BaB6 (Pm-3m) was studied in B3LYP, where its bulk modulus equals 145 GPa.
hexagonal vanadium diboride was studied in r²SCANh, where its bulk modulus equals 308 GPa. As measured, it has a bulk modulus of 286 GPa.
Within LAK, 211 MAX phase Nb2AlC is found to have a bulk modulus of 181 GPa. In the lab, it shows a bulk modulus of 165 GPa (polycrystal, ultrasonic speeds of sound).
Within optB86b-vdW, Reuss's bound, as under hydrostatic pressure, rhombohedral dipotassium magnesium dicarbonate (R-3m) is found to have a bulk modulus of 54 GPa. Measurements on K2Mg(CO3)2 (R-3m) find a bulk modulus of 57 GPa (single crystal, synchrotron single-crystal XRD in a diamond-anvil cell).
scheelite-type BaWO4 (I41/a) was studied in RPBE, where its bulk modulus equals 46 GPa. As measured, it has a bulk modulus of 57 GPa.
trigonal PGO (P3) was studied in rVV10, where its bulk modulus equals 42 GPa. Measurements on it find a bulk modulus of 39.51 GPa (trigonal, single crystal, 298 K, Hill average of single-crystal constants, adiabatic, ultrasonic pulse).
B1 rubidium chloride was studied in r²SCAN+rVV10, where its bulk modulus equals 19 GPa. Experiment gives it a bulk modulus of 15.6 GPa (NaCl structure, 298 K, adiabatic).
cubic AuGa2 (Fm-3m) was studied in BEEF-vdW, where its bulk modulus equals 52 GPa.
rhombohedral cobaltous carbonate (R-3c) was studied in vdW-DF2, Reuss's bound, as under hydrostatic pressure, where its bulk modulus equals 107 GPa. When CoCO3 (R-3c) is measured, the bulk modulus is 125 GPa.
Within MS2, bismuthinite (Bi2S3) (Pnma) is found to have a bulk modulus of 30 GPa. In experiments on it, the bulk modulus is 36.6 GPa.
rutile GeO2 (P42/mnm) was studied in rVV10, where its bulk modulus equals 198 GPa. In experiments on it, the bulk modulus is 250 GPa (rutile type).
tetragonal CeRu2Si2 (I4/mmm) was studied in BEEF-vdW, where its bulk modulus equals 141 GPa.
Lu2O3 (Ia-3) was studied in HSE06+D3, where its bulk modulus equals 167 GPa. Experimentally, Lu2O3 (Ia-3) has a bulk modulus of 139 GPa (293 K).
hexagonal La2O3 (P-3m1) was studied in BEEF-vdW, Reuss's bound, as under hydrostatic pressure, where its bulk modulus equals 105 GPa. Experimentally, La2O3 (P-3m1) has a bulk modulus of 113 GPa (powder, high-pressure equation of state).
Within optB86b-vdW, rutile iron difluoride is found to have a bulk modulus of 103 GPa. When FeF2 (P42/mnm) is measured, the bulk modulus is 99.6 GPa (rutile, isothermal, ultrasonic).
rock-salt RbF (Fm-3m) was studied in HSEsol, where its bulk modulus equals 30 GPa. Experiment gives it a bulk modulus of 26.2 GPa (rocksalt, 293 K).